{"compound": "ordered Cd0.2Zn0.8S0.6Te0.4", "space_group": "R3m", "method": "r²SCAN", "volume [Å³ per atom]": 24.2}
{"compound": "La2Pd2SiAs", "space_group": "P-6m2", "system": "external pressure of 2 GPa", "method": "rVV10", "volume [Å³ per atom]": 22.7}
{"compound": "LaCd3Al2", "space_group": "P6/mmm", "method": "PBEsol", "volume [Å³ per atom]": 22.0}
{"compound": "ordered In0.75Al0.25As0.25Sb0.75", "space_group": "Amm2", "method": "r2SCAN+SOC", "volume [Å³ per atom]": 32.0}
{"compound": "LaInSe2", "space_group": "R3m", "method": "PBEsol", "volume [Å³ per atom]": 30.5}
{"compound": "Zn2LaInSi", "space_group": "I4mm", "method": "r²SCAN", "volume [Å³ per atom]": 20.8}
{"compound": "L12 TiPd3", "space_group": "Pm-3m", "system": "biaxially strained by -2% in the (001) plane", "method": "WC", "volume [Å³ per atom]": 14.2, "observed": "unstrained TiPd3 (Pm-3m): volume 13.94 Å³/atom (diffraction)"}
{"compound": "Ba2SrAs2", "space_group": "P-3m1", "system": "-0.75% biaxial strain in the (0001) plane", "method": "PBEsol", "volume [Å³ per atom]": 34.7}
{"compound": "NbTiC2", "space_group": "P4/mmm", "method": "r2SCAN+D3(BJ)-ATM", "volume [Å³ per atom]": 10.7}
{"compound": "ordered InP0.5Sb0.5", "space_group": "I-42d", "method": "MACE-MPA-0 (machine-learned potential)", "volume [Å³ per atom]": 30.7}
{"compound": "LaNi4Al", "space_group": "Cmmm", "method": "HSE12s+SOC", "volume [Å³ per atom]": 14.6}
{"compound": "ordered Hg0.4Cd0.6S0.8Se0.2", "space_group": "R3m", "system": "biaxially strained by +1% in the (0001) plane", "method": "LDA", "volume [Å³ per atom]": 25.5}
{"compound": "Ga4NPAs2", "space_group": "I-4", "method": "GFN1-xTB (tight binding)", "volume [Å³ per atom]": 20.3}
{"compound": "beta-BeO", "system": "biaxially strained by -1% in the (110) plane", "method": "Tersoff (force field)", "volume [Å³ per atom]": 7.8, "observed": "unstrained BeO (P42/mnm): volume 6.97 Å³/atom (diffraction)"}
{"compound": "BaHgSe2", "space_group": "Amm2", "system": "+1% uniaxial strain along [100]", "method": "r2SCAN+D3(BJ)+SOC", "volume [Å³ per atom]": 31.2, "observed": "unstrained BaHgSe2 (Pmc21): volume 30.76 Å³/atom (153 K, diffraction)"}
{"compound": "ordered MgTe0.25Se0.75", "space_group": "Pm-3m", "system": "biaxially strained by +2% in the (111) plane", "method": "PBEsol+D3(BJ)-ATM", "volume [Å³ per atom]": 21.5}
{"compound": "CdHgSe2", "space_group": "R3m", "method": "AM05", "volume [Å³ per atom]": 29.0}
{"compound": "BaPdSbO6", "space_group": "P312", "method": "LDA", "volume [Å³ per atom]": 14.9}
{"compound": "TiZr3Mo2C3", "space_group": "P3m1", "method": "r²SCAN", "volume [Å³ per atom]": 14.8}
{"compound": "Tl2NaRhF6", "space_group": "Fm-3m", "method": "LDA", "volume [Å³ per atom]": 14.2, "observed": "volume 15.49 Å³/atom (diffraction)"}
{"compound": "Co4Pt", "space_group": "Immm", "method": "EAM (force field)", "volume [Å³ per atom]": 11.8}
{"compound": "ordered W0.5Mo0.5S1.5Se0.5", "space_group": "P3m1", "system": "[0001] axis strained uniaxially by +3.6%", "method": "PET-MAD-S 1.6+D3(BJ) (machine-learned potential)", "volume [Å³ per atom]": 19.2}
{"compound": "Sr2Ta2O7", "space_group": "Cmcm", "system": "at 20 GPa", "method": "PET-MAD-S 1.6 (machine-learned potential)", "volume [Å³ per atom]": 12.1, "observed": "Sr2Ta2O7 (Cmc21) at ambient pressure: volume 13.84 Å³/atom (diffraction)"}
{"compound": "TiRh4Al3", "space_group": "P4/mmm", "method": "PBEsol", "volume [Å³ per atom]": 13.5}
{"compound": "V3SnO8", "space_group": "Immm", "method": "r²SCAN", "volume [Å³ per atom]": 10.4}
{"compound": "ordered ZnTe0.5Se0.5", "space_group": "Cm", "method": "PBEsol", "volume [Å³ per atom]": 29.8}
{"compound": "K2WOCl5", "space_group": "I4mm", "method": "MACE-MPA-0 (machine-learned potential)", "volume [Å³ per atom]": 28.9}
{"compound": "atokite (Pd3Sn)", "method": "LDA", "volume [Å³ per atom]": 15.3, "observed": "volume 15.71 Å³/atom (diffraction)"}
{"compound": "CaBi2O6", "space_group": "P-31m", "method": "BLYP+D3(BJ)", "remark": "doubtful: it relaxed to a cell whose proportions differ from the given one's by over 8%", "volume [Å³ per atom]": 15.3}
{"compound": "TaMoS3Te", "space_group": "P3m1", "system": "biaxially strained by -2% in the (0001) plane", "method": "rVV10", "volume [Å³ per atom]": 20.6}
{"compound": "InGaAlVAs4", "space_group": "Pm", "method": "PBEsol", "volume [Å³ per atom]": 23.9}
{"compound": "Ag2CdSiSSe3", "space_group": "Cm", "system": "biaxially strained by +1% in the (001) plane", "method": "SevenNet-0 (machine-learned potential)", "volume [Å³ per atom]": 25.8}